SevenNet-l3i5 (machine-learned potential) run on Bi6O8S (space group R-3, rhombohedral), under 10 GPa pressure finished: volume per atom = 15.6 Å³/atom
DFT (PBEsol) run on Ba3Sr3Zn2CdSn3 (space group Imm2, orthorhombic) finished: volume per atom = 32.8 Å³/atom
HSE06 hybrid DFT run on CsCdCoH6 (space group P312, trigonal), under 9 GPa pressure finished: volume per atom = 11.5 Å³/atom
r2SCAN meta-GGA run on Co2RhNi2Al5 (space group Amm2, orthorhombic), -0.5% (010) biaxial strain finished: volume per atom = 11.8 Å³/atom
DFT (PBEsol) run on wolframite-type MgWO4, uniaxial [010] strain of -1.5% finished: volume per atom = 10.9 Å³/atom; vs expt.: unstrained MgWO4 (P2/c): volume 10.98 Å³/atom (diffraction)
r2SCAN meta-GGA run on Cs3NbO4 (space group Imm2, orthorhombic), -1.5% (001) biaxial strain finished: volume per atom = 25.6 Å³/atom
rev-vdW-DF2 run on NbO2 (space group P63/mmc) finished: volume per atom = 12.4 Å³/atom; vs expt.: NbO2 (I41/a): volume 11.69 Å³/atom (diffraction)
r2SCAN meta-GGA run on beta-cristobalite SiO2 (space group I-42d, tetragonal), -2.4% (100) biaxial strain finished: volume per atom = 14.2 Å³/atom; vs expt.: unstrained SiO2 (P3221): volume 12.54 Å³/atom (diffraction)
HSE06 hybrid DFT run on Ca2HfTiO6 (space group I4/m, tetragonal), under 1.5 GPa pressure finished: volume per atom = 11.9 Å³/atom
DFT (PBEsol) run on LaAgSe (space group P4/nmm, tetragonal) finished: volume per atom = 26.5 Å³/atom
rev-vdW-DF2 run on C5N4 (space group R3c, rhombohedral), under 2 GPa pressure finished: volume per atom = 12.4 Å³/atom
DFT (PBEsol) run on MnSbS2Br (space group C2/m, monoclinic) finished: volume per atom = 22.0 Å³/atom; vs expt.: volume 23.38 Å³/atom (diffraction)